Computed values

Within r2SCAN, orthorhombic Ga₄BaTe₇ [Pmn2₁, orthorhombic] (temperature: 300) is found to have a largest principal value of the r2SCAN BTE lattice thermal conductivity tensor at 300 K of 0.70 W/m-K, a directionally averaged lattice thermal conductivity κ_l at 300 K for a monoisotopic composition (Peierls–Boltzmann equation, r2SCAN) of 0.58 W/m-K, a proportion of heat-carrying phonon scattering due to four-phonon interactions in an r2SCAN BTE calculation at 300 K of 18.9 %, a thermal-conductivity-weighted median phonon mean free path at 300 K from r2SCAN BTE calculations of 15.7 nm, an aa component of the lattice thermal conductivity tensor at 300 K (BTE with r2SCAN force constants) of 0.38 W/m-K and a lattice thermal conductivity along the b axis at 300 K (BTE, r2SCAN) of 0.70 W/m-K.
orthorhombic ZnGeN2 [Pna21] (temperature: 300) was studied in Boltzmann equation in PET-MAD, on a structure that the potential relaxed and DFT didn't, where its average phonon thermal conductivity at 300 K from Boltzmann transport with an ML potential equals 66.43 W/m-K, its largest principal value of the lattice thermal conductivity tensor at 300 K (machine learning interatomic potential, phonon BTE) equals 70.20 W/m-K, its Boltzmann-transport lattice thermal conductivity κ_l along the poorest-conducting direction at 300 K from a machine-learned force field equals 63.56 W/m-K, its κ_L anisotropy (max/min) at 300 K from the phonon BTE with an ML potential equals 1.10, its κ_L,avg (300 K, isotopically pure, BTE, MLIP) equals 72.50 W/m-K and its mean relative phonon linewidth at 300 K (BTE, machine-learning potential) equals 0.71 %.
trigonal Rb₂Mo₂O₇ (rubidium dimolybdate) [P3̄m1, trigonal] was studied in r2SCAN, where its atomic volume equals 24 A^3/atom. Measurements on Rb2Mo2O7 (Ama2) find a volume of 17.76 Å³/atom (293 K, diffraction).
rhombohedral InAu₃Ag₃ [R3, rhombohedral] was studied in r2SCAN, where its transport spin polarization (negative if minority spins dominate) equals 0.00 %, its lowest plasma frequency ω_p along any direction equals 7.21 eV, its plasma frequency maximized over polarization directions equals 7.78 eV, its electron mean free path–resistivity product λρ_0 equals 10.4 10⁻¹⁶ Ω m², its best-axis ρλ product equals 10.0 10⁻¹⁶ Ω m² and its ρλ figure of merit along the least favorable axis equals 11.4 10⁻¹⁶ Ω m².